We ran r2SCAN+D3(BJ)-ATM on substitutional Ti on the Bi site in orthorhombic lutetium bismuth oxide (LuBiO$_{3}$) (Pnma) (12.5% Ti doping) and found that its total spin magnetic moment of the cell is 1 μ_B and its maximum local spin moment is 0.153 μ_B.
When the (0 1 0) surface plane of monoclinic barium platinum sulfide (Ba$_{6}$PtS$_{5}$) (C2/m) (13.4-Å-thick slab) is calculated with DFT-PBEsol, the conduction band minimum below the vacuum level is 2.13 eV.
When a neutral Pd vacancy in Rh4PdAl5 (P4/mmm) (40-atom cell) is calculated with rVV10, the DOS within ~0.4 eV of E$_{F}$ is 0.307 states/eV per atom.
When monoclinic Sr-La-Rh compound Sr$_{2}$LaRh (Cm) is calculated with DFT-PBEsol (remark: doubtful: it relaxed to a cell whose proportions differ from the given one's by over 8%), the DOS within ~0.4 eV of E$_{F}$ is 0.834 states/eV per atom.
We ran MS-PBEl on tetragonal VIr(1 0 1) surface (17.4-Å-thick slab) and found that its work function φ is 4.42 eV.
When neutral H in an interstitial position in tetragonal Ba-Sr-Pd compound Ba$_{2}$Sr$_{2}$Pd (P4/mmm) (30-atom simulation cell, with respect to the elemental phases) is calculated with hybrid DFT (HSE06) (remark: doubtful: it includes the strain energy of another functional's geometry), the formation enthalpy is -0.53 eV.
When the (0 0 1) surface plane of tetragonal chromium bromide (CrBr$_{2}$) (P4$_{2}$/mnm) (9.4-Å-thick slab) is calculated with HISS, the maximum local spin moment is 3.793 μ_B.
When substitutional Ga on the Zn site in rhombohedral Ti-Pt-Zn compound Ti$_{2}$Pt$_{3}$Zn$_{2}$ (R$\bar{3}$m) (1 in every 8 substituted) is calculated with rev-vdW-DF2, the DOS within ~0.4 eV of E$_{F}$ is 0.588 states/eV per atom.
When monoclinic scandium aluminum niobium oxide (Sc$_{2}$AlNbO$_{7}$) (Cm) is calculated with DFT-PBEsol, the G$_{H}$ is 47.89 GPa, the E$_{Hill}$ is 128.6 GPa, the VRH Poisson's ratio is 0.343, the v$_{L}$ (polycrystal) is 7.306 km/s and the transverse elastic wave velocity in the polycrystal is 3.573 km/s.
When trigonal Ba-Sr-Bi compound Ba$_{2}$SrBi$_{2}$ (P$\bar{3}$m1) is calculated with DFT-PBEsol, the formation energy from the elements is -0.92 eV/atom.
When substitutional Pd on the Ge site in hexagonal yttrium germanide (Y$_{5}$Ge$_{3}$) (P6$_{3}$/mcm) (1 in every 12 substituted) is calculated with DFT-PBEsol, the ΔE$_{sub}$ is 1.09 eV.
We ran hybrid DFT (HSE06) on substitutional In on the Ge site in rhombohedral GeSi$_{12}$C (R3m) (1 in every 4 substituted) and found that its DOS within ~0.4 eV of E$_{F}$ is 0.055 states/eV per atom.
When rhombohedral ordered Hf$_{1.5}$Zr$_{0.5}$Se$_{3}$ (R$\bar{3}$) is calculated with PET-MAD-S 1.6 (machine-learned potential), the mean atomic volume is 23.3 A^3/atom.
When trigonal Pd-Ag-Cu-In compound Pd$_{3}$AgCu$_{4}$In$_{4}$ (P3m1) is calculated with DFT (r2SCAN), the DOS within ~0.4 eV of E$_{F}$ is 0.320 states/eV per atom.
We ran DFT-PBEsol on the (1 0 0) surface plane of orthorhombic yttrium scandium nitride (YSc$_{2}$N$_{3}$) (Pmmn) (6.5-Å-thick slab) and found that its VBM depth below vacuum is 3.13 eV.
When the (10-10) surface of Ca3Mg4Y2 (P-3m1) (9.5 Å film) is calculated with HISS, the DOS within ~0.2 eV of E$_{F}$ is 0.824 states/eV per atom.
We ran DFT (r2SCAN) on the (0 0 1) surface plane of tetragonal titanium vanadium germanide (TiVGe) (I4/mmm) (6.9-Å-thick slab) and found that its work function φ is 3.54 eV.
When tetragonal Ca-Mg-Pd compound CaMg$_{4}$Pd$_{2}$ (P4$_{2}$/mnm) is calculated with SG4, the DOS within ~0.4 eV of E$_{F}$ is 0.429 states/eV per atom.
We ran hybrid DFT (HSE06) on tetragonal Pt-Au-Zn compound Pt$_{3}$AuZn$_{4}$(1 1 0) surface (P4/mmm) (4.0-Å-thick slab) (remark: doubtful: it includes the strain energy of another functional's geometry) and found that its surface energy per unit area is 1.47 J/m^2.
We ran PET-MAD-S 1.6 (machine-learned potential) on monoclinic Pt-Cu-Ga compound Pt$_{4}$CuGa (C2/m) and found that its mean atomic volume is 14.4 A^3/atom.
We ran DFT-PBEsol on substitutional Hf on the Nb site in trigonal niobium sulfide (NbS) (P3m1) (1 in every 18 substituted) and found that its DOS within ~0.4 eV of E$_{F}$ is 0.572 states/eV per atom.
When a neutral vacant Zr site (next to 2 C) in rhombohedral Zr$_{6}$CO (R32) (cell size N$_{atoms}$ = 32) is calculated with DFT (r2SCAN), the DOS within ~0.4 eV of E$_{F}$ is 0.769 states/eV per atom.
In experiments on Al0.2Ga0.8N (alloy, wurtzite, P63mc), the band gap is 3.88 eV (film, 295 K, optical transmission). When Ga4AlN5 (Imm2) is calculated with hybrid DFT (HSE06), the calculated widest gap in the density of states around E$_{F}$ is 3.437 eV and the calculated HOMO-LUMO energy gap ΔE$_{HL}$ is 3.437 eV.
When tetragonal La-Ni-Ag compound La$_{2}$Ni$_{2}$Ag(1 0 1) surface (P4/mbm) (11.8-Å-thick slab) is calculated with DFT-PBEsol, the DOS within ~0.2 eV of E$_{F}$ is 0.755 states/eV per atom.
When monoclinic Ta-Ti-Sn-Pb compound Ta$_{4}$Ti$_{2}$SnPb (C2) is calculated with hybrid DFT (HSE06) (remark: doubtful: it includes the strain energy of another functional's geometry), the excess enthalpy over a mechanical mixture of F4132 Ti$_{6}$SnPb and F4132 Ta$_{6}$SnPb is 14.09 meV atom⁻¹.
When tetragonal Sc-Hf-Zn compound ScHfZn$_{2}$ (P4/mmm) is calculated with SevenNet-l3i5 (machine-learned potential) (remark: without LO-TO splitting), the highest optical phonon frequency at Γ is 175 1/cm.
When a neutral Pt vacancy (site 2 of 5) in Pt5Se9Te (P1) (30-atom cell) is calculated with r2SCAN+rVV10, the DOS within ~0.4 eV of E$_{F}$ is 0.350 states/eV per atom.
When tetragonal Ti$_{2}$NbCN$_{2}$(1 1 0) surface (I4mm) (6.4-Å-thick slab) is calculated with r2SCAN+SOC, the surface energy per unit area is 1.56 J/m^2.
When Al2C (P-3m1) is calculated with MVS, the DOS within ~0.2 eV of E$_{F}$ is 0.129 states/eV per atom.
When a neutral W-on-Se antisite (site 1 of 7) in TaW3SSe7 (Cm) (24-atom cell) is calculated with TASK, the DOS within ~0.4 eV of E$_{F}$ is 0.373 states/eV per atom.
When a neutral vacant Ba site (12-fold site) in orthorhombic barium tantalum oxide (Ba$_{2}$Ta$_{2}$O$_{7}$) (Cmcm) (cell size N$_{atoms}$ = 44) is calculated with r2SCAN+rVV10, the total spin magnetic moment of the cell is 2 μ_B and the maximum local spin moment is 0.132 μ_B.
We ran DFT-PBEsol on substitutional Br on the Te site (site 3 of 3) in a sheet of HfZr$_{2}$Se$_{3}$Te$_{3}$ (1 in every 9 substituted) and found that its ΔE$_{sub}$ is -1.06 eV.